Cu2ZnGeTe4 (space group I-42m)
functional: HSE06
remark: doubtful
theoretical widest band gap in the vicinity of the Fermi level: 0.457 eV
theoretical HOMO-LUMO gap: 0.457 eV

H3I3N2 (space group No. 11)
functional: HSE06+D3(BJ)
theoretical widest band gap in the vicinity of the Fermi level: 1.440 eV
theoretical HOMO-LUMO gap: 1.440 eV

BaH2I2O7 (space group No. 15), As_O (site 4 of 4), 1 out of 14
functional: GW (G₀W₀@r2SCAN)
remark: doubtful
theoretical widest band gap in the vicinity of the Fermi level: 2.010 eV

GeSi2 (space group No. 164), Sb_Ge (next to 4 Ge), 1 out of 16
functional: HSE06
theoretical widest band gap in the vicinity of the Fermi level: 0.738 eV
theoretical HOMO-LUMO gap: 0.000 eV

copper chromium gallium oxide Cu2CrGaO4 (space group No. 12), Ni_Cu, 1 out of 8
functional: DD-r2SCANH
remark: doubtful
theoretical widest band gap in the vicinity of the Fermi level: 1.782 eV
lab value: CuGa0.5Cr0.5O2 (alloy, rhombohedral delafossite, R-3m): optical gap = 3.13 eV (film, 300 K, UV-Vis transmittance)

tin titanium oxide Sn2TiO4 (space group No. 135), P_Sn, 1 out of 8
functional: revPBE0
remark: doubtful: the cells may be in different spin or electronic states, so their differences needn't come from the stated change
theoretical widest band gap in the vicinity of the Fermi level: 1.573 eV
cell spin magnetic moment: 0.000 μ_B
highest spin magnetic moment among all atomic sites: 0.000 μ_B
lab value: Sn2TiO4 (P42/mbc): optical gap = 1.5 eV (roughly, the onset of the photovoltage, at an unstated temperature, by surface photovoltage spectroscopy, on a powder)

Mg5S4Se (space group No. 139)
functional: evGW0@r2SCAN
theoretical widest band gap in the vicinity of the Fermi level: 4.171 eV
theoretical HOMO-LUMO gap: 4.171 eV

Rb2ThSnS4 (space group P2/m), Na substituting for Rb (site 2 of 2), 1 in 8
functional: HSE06
theoretical widest band gap in the vicinity of the Fermi level: 2.029 eV
theoretical HOMO-LUMO gap: 2.029 eV

BeSnPAs (space group I212121), In substituting for Sn, 1 in 10
functional: HSE06
theoretical widest band gap in the vicinity of the Fermi level: 1.359 eV
theoretical HOMO-LUMO gap: 0.000 eV

CdO6Rb2Se2 (space group No. 166), As_O, 1 out of 24
functional: DD-r2SCANH
remark: doubtful
theoretical widest band gap in the vicinity of the Fermi level: 3.370 eV
lab value: undoped CdO6Rb2Se2 (R-3m): band gap = 4.75 eV (powder, UV-vis diffuse reflectance)

gallium telluride Ga2Te3 (space group No. 109), As_Te (2-fold site), 1 out of 18
functional: PBEsol
remark: doubtful: the moment doesn't fit the electron count, so bands are partly filled on this k-mesh
theoretical widest band gap in the vicinity of the Fermi level: 0.549 eV
theoretical HOMO-LUMO gap: 0.000 eV
lab value: undoped Ga2Te3 (sphalerite, F-43m): band gap = 1.35 eV (298 K)

stannite Ag2S4SnZn
functional: HSE06
theoretical widest band gap in the vicinity of the Fermi level: 1.387 eV
theoretical HOMO-LUMO gap: 1.387 eV